Task: estimate the PBEsol result for ordered LiScS<sub>0.5</sub>Te<sub>1.5</sub> in C2, #5.
Answer: polycrystalline transverse sound velocity 1.295 km/s and Debye temperature from elastic constants 140.9 K

Q: What does r2SCAN give for Al<sub>3</sub>Ru<sub>4</sub>Zr in P4/mmm, #123?
A: The cell length a is 4.325 Å, the lattice constant c is 6.119 Å, the mass density is 8.362 g/cm3 and the mean nearest-neighbor separation is 2.627 Å.

Q: What does r2SCAN give for α-GeTe ([11-20]–[1-100] shear strain: +1.8%)?
A: The lowest optical-branch frequency at the BZ center (negative for an imaginary mode) is 103.2 cm⁻¹, the mean κ<sub>lat</sub> (T = 300 K) is 3.349 W/(m K), the κ<sub>L</sub> perpendicular to c at room temperature is 4.128 W/(m K), the lattice thermal conductivity κ<sub>L</sub> along c at room temperature is 1.792 W/(m K) and the average κ<sub>L</sub> at room temperature (isotopically pure) is 3.444 W/(m K).
Experimentally, unstrained GeTe (R3m) has a thermal conductivity of 3 W/(m K) (300 K, lattice part), a thermal conductivity of 1.75 W/(m K) (polycrystal, 295 K, less the electrons' part, laser flash) and a thermal conductivity of 2.04 W/(m K) (lattice part).

Task: estimate the PET-OMAD-S (machine-learned potential) result for InNb<sub>2</sub>O<sub>8</sub>Y in P2, #3 (remark: doubtful: the cell and its end members may not have kept one structure).
Answer: energy relative to the composition-weighted average of InNbO<sub>4</sub> and YNbO<sub>4</sub> in their P2/c forms 21.83 meV atom⁻¹